First-principles data

| Crystal | Space group | Case | measured | Functional | Cell volume per atom [Å³/atom] |
|---|---|---|---|---|---|
| cubic CrCo<sub>3</sub>S<sub>4</sub> | P-43m | (001) in-plane biaxial strain of -1% | - | PBEsol | 15.8 |
| trigonal CoIn<sub>4</sub>Cu<sub>5</sub> | P3m1 | - | - | PBEsol | 16.4 |
| monoclinic In<sub>2</sub>Ga<sub>2</sub>GeO<sub>8</sub> | C2/m | - | - | r2SCAN | 12.5 |
| Ca2NbO4 | I4/mmm | - | - | HSE06 | 13.4 |
| tetragonal Ba<sub>2</sub>PdLi<sub>3</sub>Ga<sub>4</sub> | P-4m2 | - | - | r²SCAN+SOC | 23.2 |
| orthorhombic NbRuIrCu | Pmmm | (001) in-plane biaxial strain of +1.2% | - | PBEsol | 14.1 |
| orthorhombic Nb<sub>5</sub>B<sub>6</sub> | Cmmm | +1.5% [010] uniaxial strain | - | PBEsol | 10.7 |
| monoclinic CsSnH | P2<sub>1</sub>/m | - | - | BEEF-vdW | 36.8 |
| monoclinic ordered Sr<sub>0.75</sub>Ca<sub>0.25</sub>CdO<sub>2</sub> | Pm | - | - | SevenNet-l3i5 (machine-learned potential) | 15.4 |
| tetragonal Sr<sub>2</sub>Pd<sub>4</sub>As<sub>3</sub> | I-4m2 | at 6 GPa | - | mBEEF | 19.5 |
| InMgSb | R3m | - | - | r2SCAN | 27.7 |
| B2 CoGa | - | at 5 GPa | CoGa (Pm-3m) at ambient pressure: volume = 11.92 Å³/atom (diffraction) | PBEsol | 11.2 |
| Ag2ZnSnSeTe3 | Cm | - | - | PBEsol | 29.7 |
| orthorhombic ordered Hf<sub>0.5</sub>Ti<sub>0.5</sub>Rh<sub>3</sub>In<sub>2</sub> | Amm2 | (001) in-plane biaxial strain of +2% | - | r2SCAN | 16.6 |
| cubic Ti<sub>6</sub>In<sub>2</sub>C | Fm-3m | - | - | r2SCAN | 16.7 |
| cubic Cs<sub>2</sub>KAsF<sub>6</sub> | Fm-3m | - | - | PET-MAD-S 1.6 (machine-learned potential) | 19.6 |
| orthorhombic Cu<sub>7</sub>PtAu | Imm2 | - | - | r2SCAN | 12.7 |
| MgAl2P2 | P63/mmc | - | - | MACE-MPA-0 (machine-learned potential) | 19.8 |
| orthorhombic Mg<sub>3</sub>MnO<sub>4</sub> | Pmmm | (010) in-plane biaxial strain of +0.8% | - | PBEsol | 9.8 |
| SnSi2O6 | C222 | - | - | rigid-ion Morse (force field) | 16.8 |
| monoclinic NiBiF<sub>5</sub> | C2/c | ferromagnetic alignment | - | PBEsol | 15.0 |
| Zr2V2Si3 | C2/m | - | - | r2SCAN | 15.9 |
| WTeO6 | P-3 | - | - | MACE-MPA-0 (machine-learned potential) | 12.8 |
| cubic NbMn<sub>2</sub>Ga | Fm-3m | moments aligned ferromagnetically | - | PBEsol | 12.9 |
| orthorhombic FeCo<sub>3</sub>Pd<sub>3</sub> | Imm2 | at 12 GPa | - | MACE-MPA-0 (machine-learned potential) | 12.5 |
| trigonal ordered WSe<sub>0.25</sub>Te<sub>1.75</sub> | P3m1 | - | - | rev-vdW-DF2 | 24.8 |
| cubic MnIn<sub>12</sub> | Im-3 | - | - | SevenNet-l3i5 (machine-learned potential) | 25.6 |
| trigonal Ir<sub>2</sub>Co<sub>7</sub>Ni | P3m1 | at 10 GPa | - | PET-OMat-S (machine-learned potential) | 11.2 |
| FeHf2Si2 | Immm | - | - | r2SCAN | 15.3 |
| C15 NpNi<sub>2</sub> | - | - | volume = 14.90 Å³/atom (diffraction) | rVV10 | 15.1 |
| In3Al2Sb5 | C2/m | - | - | PBEsol | 25.7 |
| Pd10InHgSe2 | I4/mmm | +2% biaxial strain in the (001) plane | - | PBEsol | 16.4 |